Computed values

Q: What does AM05 give for rhombohedral barium metatitanate [R3m]?
A: The calculated lowest direct bandgap is 2.737 eV.
In experiments on BaTiO3 (tetragonal, P4mm), the smallest direct gap is 3.05 eV (single crystal, 298 K, from k^2 extrapolation, optical absorption edge).

Task: estimate the rVV10 result for GeSnS2Se2 [Cm].
Answer: calculated lowest direct bandgap 0.382 eV

Task: estimate the rMGGAC result for MgZnO2 [Pmmn] (biaxially strained by +0.75% in the (100) plane).
Answer: calculated lowest direct bandgap 3.648 eV
In experiments on MgZnO2 (alloy, P63mc), the band gap is 4.5 eV (film).

Task: estimate the DD-RSH-CAM result for MgCd2Zn3Se6 [Pmm2].
Answer: calculated lowest direct bandgap 2.619 eV